Calculated properties

At the PBE+D3(BJ) level, CO<sub>2</sub> in No. 122 shows a calculated smallest direct gap of 8.132 eV. At the PBE0@PBE level, HfSSe in Pm (-0.5% biaxial strain in the (001) plane) shows a calculated smallest direct gap of 1.776 eV. At the PBE0@PBE level, a free-standing 2D crystal of ordered Sn<sub>0.5</sub>Ge<sub>0.5</sub>Te shows a calculated smallest direct gap of 1.734 eV. According to HSE06@PBE, Ga<sub>6</sub>P<sub>5</sub>As in No. 156 (+2% biaxial strain in the (0001) plane) has a calculated smallest direct gap of 1.357 eV. Measurements on ZnIn2S4 (hexagonal, P63mc) find a band gap of 2.4 eV (powder, UV-vis diffuse reflectance). At the PBEsol level, ZnIn2S4 in I-4 shows a calculated smallest direct gap of 1.515 eV. At the PBEsol level, Pb<sub>3</sub>SnHf<sub>2</sub>O<sub>9</sub> in No. 123 shows a calculated smallest direct gap of 2.445 eV. At the PBE level, Cd8Se5Te3 in P3m1 (-3% biaxial strain in the (0001) plane) (remark: doubtful: the gap is so narrow that the bands may be crossed or inverted) shows a calculated smallest direct gap of 0.060 eV. According to HSE06@PBE, cubic CsPbF3 in Pm-3m has a calculated smallest direct gap of 3.699 eV. At the HSE06@PBE level, SrLa<sub>2</sub>ZrO<sub>6</sub> in No. 14 (on the lattice of BaLa2ZrO6) shows a calculated smallest direct gap of 4.353 eV. At the r2SCAN+rVV10 level, CdPbO<sub>2</sub> in No. 99 shows a calculated smallest direct gap of 1.877 eV. Measurements on CdSe (P63mc) find a band gap of 1.74 eV (300 K). At the HSE06@PBE level, wurtzite CdSe in No. 186 shows a calculated smallest direct gap of 1.433 eV. When GaN (wurtzite, P63mc) is measured, the band gap is 3.5 eV (300 K). At the LDA level, GaN in No. 194 shows a calculated smallest direct gap of 2.074 eV.